With PBE, we obtain for LiZrNbCu (Pmm2, no. 25) an a-axis lattice constant of 2.731 Å, a lattice constant b of 4.322 Å, a c lattice constant of 11.26 Å, a density of 6.363 g/cc and a ⟨dNN⟩ of 2.639 Å.

Calculations on HfNbP2 (P-6m2, no. 187) with PBEsol yield an a-axis lattice constant of 3.591 Å, a c lattice constant of 11.95 Å, a density of 8.299 g/cc, a ⟨dNN⟩ of 2.515 Å, a shortest center-to-vertex distance in the P coordination polyhedron of 2.460 Å and a maximum distance from P to its first-shell neighbors of 2.653 Å.

Calculations on Sr2CuFeF9 (P2_1, no. 4) with PBE+U yield an a-axis lattice constant of 5.804 Å, a lattice constant b of 7.498 Å, a c lattice constant of 8.571 Å and a ∠(a, c) of the conventional cell of 93.80 degrees.

Calculations on CdPbAsCl (P3m1, no. 156) with rev-vdW-DF2 yield an a-axis lattice constant of 3.569 Å, a c lattice constant of 19.91 Å, a density of 6.500 g/cc, a ⟨dNN⟩ of 2.873 Å, a shortest center-to-vertex distance in the Pb coordination polyhedron of 2.867 Å and a maximum distance from Pb to its first-shell neighbors of 3.569 Å.

Calculations on Hf2ZrCN (R3m) (-0.5% biaxial strain in the (0001) plane) with r2SCAN yield an a-axis lattice constant of 3.258 Å, a c lattice constant of 23.83 Å, a density of 10.79 g/cc, a ⟨dNN⟩ of 2.231 Å, a shortest center-to-vertex distance in the C coordination polyhedron of 2.213 Å and a maximum distance from C to its first-shell neighbors of 2.368 Å.

With PBEsol, we obtain for Cd2As3I (C2/c) (+4.5% biaxial strain in the (001) plane) an a-axis lattice constant of 8.786 Å, a lattice constant b of 9.998 Å, a c lattice constant of 7.736 Å, a density of 5.754 g/cc, a ⟨dNN⟩ of 2.625 Å and a shortest center-to-vertex distance in the As coordination polyhedron of 2.435 Å. In experiments on Cd2As3I (C2/c), a = 8.436, b = 9.594, c = 7.952 Å (diffraction structure refinement, on the paper's own axes).

Calculations on NaGe5 (P-421m) with r2SCAN yield an a-axis lattice constant of 5.618 Å, a c lattice constant of 7.847 Å, a density of 5.178 g/cc, a ⟨dNN⟩ of 2.540 Å, a shortest center-to-vertex distance in the Na coordination polyhedron of 2.764 Å and a maximum distance from Na to its first-shell neighbors of 3.250 Å.

Calculations on HfZrO4 (Pc) (-3% biaxial strain in the (001) plane) with PBE yield an a-axis lattice constant of 5.011 Å, a lattice constant b of 5.061 Å, a c lattice constant of 5.489 Å, a density of 8.048 g/cc, a ⟨dNN⟩ of 2.044 Å and a shortest center-to-vertex distance in the Zr coordination polyhedron of 2.008 Å.